{"formula": "InBAsSb", "sg": "#25", "case": "-0.5% biaxial strain in the (001) plane", "xc": "DFT (PBEsol)", "volume [Å³ per atom]": 22.2}
{"formula": "La2CdGa", "sg": "#38", "xc": "RPBE", "volume [Å³ per atom]": 30.7}
{"formula": "titanium(IV) chloride", "sg": "#13", "xc": "DFT-LDA", "volume [Å³ per atom]": 22.6, "experiment": "TiCl4 (P21/c): volume = 29.62 Å³/atom (150 K, diffraction)"}
{"formula": "Co5Pd3", "sg": "#12", "case": "-3% uniaxial strain along [010]", "xc": "DFT (PBEsol)", "volume [Å³ per atom]": 12.0}